First-principles data

- BaCu$_{4}$As$_{2}$ [R-3m], neutral vacancy on the barium sublattice, 28-atom cell, from the pure elements: DFT-r2SCAN (remark: doubtful: it includes the strain energy of another functional's geometry) E$_{form}$ 2.6 eV
- Heusler Rh2CuSn [Fm-3m], (110) surface, 6.5 Å film: r²SCAN+SOC electron work function 4.7 eV
- Nb$_{7}$C$_{3}$N$_{4}$ [P-6m2]: DFT-r2SCAN heat of formation -0.9 eV atom⁻¹
- MgPt3 [Cmmm], neutral Mg-on-Pt antisite (next to 2 Mg and 10 Pt), 32-atom cell, Pt-rich: MACE-MPA-0 (machine-learned potential) E$_{form}$ 1.0 eV
- Ba$_{8}$SrPt$_{4}$ [P-1], neutral barium self-interstitial, 26-atom cell, from the pure elements: AM05 (remark: doubtful: it includes the strain energy of another functional's geometry) E$_{form}$ 0.1 eV
- Ag$_{3}$I$_{2}$ClBr$_{6}$ [C2/m]: DFT-PBEsol computed E$_{g}$ 0.2 eV
- HfTi3Se8 [P1]: DFT-HSE06 mixing energy relative to HfSe$_{2}$ and TiSe$_{2}$ in the Pca21 structure 9.476 meV/atom
- Ir$_{4}$CoAl$_{5}$(110) [P4/mmm], 4.2 Å film: BEEF-vdW (remark: doubtful: it includes the strain energy of another functional's geometry) γ$_{surf}$ 2.2 J/m^2
- Sc$_{2}$AsTe [R-3m], tellurium-site chlorine, 1 in 7: r²SCAN+SOC (remark: doubtful: it includes the strain energy of another functional's geometry) energy of substitution -0.2 eV
- Ca$_{3}$STe$_{2}$ [P-3m1]: DFT-PBEsol computed minimum direct energy gap 2.214 eV
- Ta$_{2}$CN(11-20) [P3m1], 6.5 Å film: DFT-PBEsol γ$_{surf}$ 1.8 J/m^2
- Hg3Zn5S7Se [P3m1], neutral Hg vacancy (site 3 of 3), 48-atom cell: DFT-r2SCAN (remark: doubtful: the moment doesn't fit the electron count, so bands are partly filled on this k-mesh) total magnetization of the cell 0.618 μB, largest atomic spin magnetic moment 0.101 μB
- ordered HfS$_{1.2}$Se$_{0.8}$ [C2/m], selenium-site iodine (site 1 of 2), 1 in 12: HSE06+D3(BJ) computed maximum gap around the Fermi energy 1.560 eV, computed electronic gap between occupied and empty levels 0.000 eV [expt.: undoped HfS1.2Se0.8 (alloy, CdI2-type layered hexagonal, P-3m1): band gap 1.66 eV (300 K, optical absorption)]
- L12 FePd$_{3}$ [Pm-3m]: DFT (LDA) near-Fermi-level density of states (DOS, window half-width ≈ 0.4 eV) 1.173 states/eV per atom, spin polarization near the Fermi level -51.91 %, largest atomic spin magnetic moment 3.177 μB [expt.: ordered moment 3.1 μB (ordered, for Fe)]
- Nb2MoSe6 [C2/m], sheet, 2 layers: rVV10 energy of cleavage 0.5 J/m^2
- LaPt$_{2}$Ge(100) [Pnma], 7.6 Å film: DFT-r2SCAN γ$_{surf}$ 1.4 J/m^2
- Au3Sn2Sb2 [C2/m], Li substituting for Au (7-fold site), 1 in 12: DFT-r2SCAN near-Fermi-level density of states (DOS, window half-width ≈ 0.4 eV) 0.402 states/eV per atom
- Bi$_{3}$AsS$_{3}$(010) [P2$_{1}$/m], 8.2 Å film: DFT (LDA) (remark: doubtful: it includes the strain energy of another functional's geometry) γ$_{surf}$ 0.5 J/m^2
- ThSiSe [I4/mmm]: DFT-PBEsol (remark: doubtful) near-Fermi-level density of states (DOS, window half-width ≈ 0.4 eV) 0.212 states/eV per atom
- Ca$_{2}$CrTaO$_{6}$ [C2/m], chromium-site lead, 1 in 4: DFT-HSE06 (remark: not the ground state; doubtful: the moment doesn't fit the electron count, so bands are partly filled on this k-mesh) computed maximum gap around the Fermi energy 1.742 eV, computed electronic gap between occupied and empty levels 0.000 eV, total magnetization of the cell 9.5 μB, largest atomic spin magnetic moment 2.842 μB
- Sc$_{5}$CuZn$_{4}$(101) [P4/mmm], 9.6 Å film: r²SCAN+D3(BJ)-ATM electron work function 3.6 eV
- Ru$_{2}$Al$_{3}$ [I4/mmm], ruthenium-site arsenic, 1 in 10: DFT-HSE06 near-Fermi-level density of states (DOS, window half-width ≈ 0.4 eV) 0.254 states/eV per atom
- KTlCl$_{4}$ [I4$_{1}$/a]: AM05 (remark: doubtful: it includes the strain energy of another functional's geometry) heat of formation -1.1 eV atom⁻¹
- TeO$_{2}$ [C2/c], tellurium-site iron, 1 in 8: MN15 computed maximum gap around the Fermi energy 3.178 eV, computed electronic gap between occupied and empty levels 3.178 eV, total magnetization of the cell 4 μB, largest atomic spin magnetic moment 3.543 μB [expt.: undoped TeO2 (P41212): optical gap 3.5 eV]
- ScInW2O8 [P-3m1]: DFT-r2SCAN conduction-band effective mass 1.22 mₑ
- Ca2Cu7Al3 [P2/m]: DFT-r2SCAN unit-cell parameter a 5.182 Å, b-axis lattice constant 4.095 Å, c-axis length 8.891 Å
- ZrSnO$_{4}$ [I4$_{1}$md]: DFT-HSE06 computed E$_{g}$ 4.1 eV
- SrAl$_{2}$As$_{2}$ [R-3m], aluminum-site indium, 1 in 14: BEEF-vdW computed maximum gap around the Fermi energy 0.322 eV, computed electronic gap between occupied and empty levels 0.322 eV
- CuAsO$_{4}$(110) [I4$_{1}$md], 9.0 Å film: DFT-PBEsol valence band maximum below the vacuum level 7.6 eV
- YScAs(100) [P4/nmm], 4.1 Å film: DFT (LDA) (remark: doubtful: it includes the strain energy of another functional's geometry) γ$_{surf}$ 1.4 J/m^2
- Nb2Ru, (001) film, about 10 Å thick, with Al for the outermost Nb: DFT (LDA) near-Fermi-level density of states (DOS, window half-width ≈ 0.2 eV) 0.533 states/eV per atom
- ZrIrAs [P31m], arsenic-site germanium (next to 3 Ir and 6 Zr), 1 in 9: DFT-r2SCAN unit-cell parameter a 6.577 Å, c-axis length 4.016 Å, mean dopant-site bond length (CN = 9) 2.712 Å, ΔV/V (per-atom volumes) 0.016 %